We ran MACE-MPA-0+D3(BJ) (machine-learned potential) on trigonal Se (-0.75% axial strain in the [1-100] direction) and found that its atomic volume is 28.6 Å^3/atom. As measured, unstrained Se (P3121) has a volume of 27.26 Å³/atom (diffraction).
When hcp Ag (+2% equibiaxial strain in (11-20)) is calculated with EAM (force field), the atomic volume is 17.5 Å^3/atom. Measurements on unstrained Ag (P63/mmc) find a volume of 17.81 Å³/atom (diffraction).
We ran HSE06 hybrid DFT on In2Al2PAs3 (R3m, #160) (strained +1.12% in shear between [1-100] and [11-20]) and found that its frequency of the lowest Γ-point optical mode (negative values denote imaginary frequencies) is 46.21 cm⁻¹.
When HgMg3STe3 (P3m1, #156) is calculated with MS-B86bl, the conduction-band effective mass is 0.11 mₑ.
We ran M06-SX on LiYAuGa (F-43m, #216) and found that its calculated band-gap energy is 0.39 eV.
When AgZnVO4 (I-4, #82) is calculated with DFT-LDA (remark: without LO-TO splitting), the ω_max(Γ) is 846 cm⁻¹.
When Ti2Se (P63/mmc) (-2.4% biaxial strain in the (0001) plane) is calculated with SevenNet-l3i5 (machine-learned potential), the strain energy per atom is 10.53 meV per atom and the average in-plane stress (tensile positive) is -4.026 GPa.
When Au2CdSiS3Te (Cm, #8) is calculated with r2SCAN meta-GGA, the mh* (harmonic average over directions) is 0.415 mₑ.
We ran DFT-LDA on HfTa2O4 (I41/amd, #141) (remark: doubtful) and found that its density of states within about 0.4 eV of the Fermi energy is 0.365 states/eV per atom.
When Ti2Si3C5 (Imm2) is calculated with PET-OMat-S (machine-learned potential), the formation energy from the elements is -0.13 eV atom⁻¹.
When YPb2NbO6 (C2/m, #12) is calculated with r2SCAN meta-GGA, the crystal density is 7.988 g/cc, the average nearest-neighbour interatomic distance is 2.130 Å, the a is 10.02 Å, the b-axis lattice constant is 5.859 Å, the c is 5.977 Å and the ∠(a, c) of the conventional cell is 124.9 degrees.
We ran r2SCAN meta-GGA on In4GaAs5 (Imm2, #44) (under uniaxial strain of -3% in the [100] direction, other dimensions fixed) and found that its frequency of the lowest Γ-point optical mode (negative values denote imaginary frequencies) is 45.60 cm⁻¹.